Simulation summary

Ti₃W₃Al₂C₄ (P3m1)
functional: GGA-PBEsol
density ρ: 9.192 g/cm3
average nearest-neighbor distance: 2.214 Å
cell parameter a: 2.992 Å
lattice parameter c: 18.58 Å
average distance from the Ti site to its first coordination shell: 2.125 Å

InGa₂N₂Sb (P3m1)
functional: GGA-PBE
density ρ: 6.335 g/cm3
average nearest-neighbor distance: 2.147 Å
cell parameter a: 3.222 Å
lattice parameter c: 11.78 Å
average nearest-neighbor distance at the 4-coordinate N site: 2.008 Å

ScAsO4 (I-4)
functional: GGA-PBE
density ρ: 2.200 g/cm3
cell parameter a: 5.770 Å
lattice parameter c: 8.336 Å
average nearest-neighbor distance at the 4-coordinate Sc site: 1.967 Å

CdGa₂PbO₆ (P-3m1)
functional: PBE+D3(BJ)
density ρ: 7.268 g/cm3
average nearest-neighbor distance: 2.029 Å
cell parameter a: 3.387 Å
lattice parameter c: 12.76 Å
average nearest-neighbor distance at the 6-coordinate Pb site: 2.229 Å

TaRuCoTi (P4mm)
functional: GGA-PBE
density ρ: 11.02 g/cm3
average nearest-neighbor distance: 2.645 Å
cell parameter a: 3.080 Å
lattice parameter c: 6.179 Å
average nearest-neighbor distance at the 14-coordinate Ti site: 2.833 Å

ordered NbS₁.₅Se₀.₅ (P3m1)
functional: PBE+D3(BJ)
density ρ: 5.172 g/cm3
average nearest-neighbor distance: 2.485 Å
cell parameter a: 3.331 Å
lattice parameter c: 12.06 Å
average nearest-neighbor distance at the 6-coordinate Nb site: 2.497 Å

Al8P3As5 (Cm), Cm order with 54% unlike pairs
functional: GGA-PBE
density ρ: 3.154 g/cm3
average nearest-neighbor distance: 2.424 Å
cell parameter a: 26.17 Å
b-axis length: 3.994 Å
lattice parameter c: 6.912 Å
lattice parameter β (conventional cell): 95.04 °

ordered Ga₀.₅Al₀.₅P (Cm)
functional: GGA-PBE
density ρ: 3.154 g/cm3
average nearest-neighbor distance: 2.381 Å
cell parameter a: 20.18 Å
b-axis length: 3.887 Å
lattice parameter c: 6.390 Å
lattice parameter β (conventional cell): 90.00 °

CaAl₂Ge₂ (P-3m1)
functional: GGA-PBEsol
density ρ: 3.757 g/cm3
average nearest-neighbor distance: 2.629 Å
cell parameter a: 4.164 Å
lattice parameter c: 7.042 Å
average nearest-neighbor distance at the 4-coordinate Ge site: 2.555 Å
expt.: a = 4.175, c = 7.173 Å (powder, X-ray diffraction)

MnSiN2 (Pna21), spins alternating (001) planes
functional: r²SCAN
density ρ: 4.274 g/cm3
average nearest-neighbor distance: 1.832 Å
expt.: MnSiN2 (β-NaFeO2 type, Pna21): density = 4.22 g/cm³ (directly measured, not X-ray)

BaMgS₂O₇ (Ama2)
functional: r²SCAN
density ρ: 4.039 g/cm3
average nearest-neighbor distance: 1.715 Å
cell parameter a: 5.276 Å
b-axis length: 13.40 Å
lattice parameter c: 7.856 Å
average distance from the S site to its first coordination shell: 1.800 Å

InPS₂ (P-6m2)
functional: GGA-PBEsol
density ρ: 4.457 g/cm3
average nearest-neighbor distance: 2.509 Å
cell parameter a: 3.243 Å
lattice parameter c: 8.588 Å
average nearest-neighbor distance at the 6-coordinate P site: 2.429 Å

PbZrBr₆ (P312)
functional: r²SCAN+D3(BJ)
density ρ: 4.600 g/cm3
average nearest-neighbor distance: 2.686 Å
cell parameter a: 7.171 Å
lattice parameter c: 6.305 Å
average nearest-neighbor distance at the 6-coordinate Zr site: 2.641 Å

K₂LiBiI₆ (Fm-3m)
functional: GGA-PBEsol
density ρ: 4.245 g/cm3
average nearest-neighbor distance: 3.157 Å
cell parameter a: 11.82 Å
average nearest-neighbor distance at the 6-coordinate Li site: 2.883 Å

aluminum
functional: GGA-PBEsol
density ρ: 2.768 g/cm3
cell parameter a: 4.015 Å
expt.: density = 2.71 g/cm³ (fcc), a = 4.04 Å (fcc, 298 K)

ZnSnO₂ (P4mm)
functional: PBE+D3(BJ)
density ρ: 5.374 g/cm3
average nearest-neighbor distance: 2.069 Å
cell parameter a: 3.872 Å
lattice parameter c: 4.452 Å
average nearest-neighbor distance at the 4-coordinate Zn site: 2.017 Å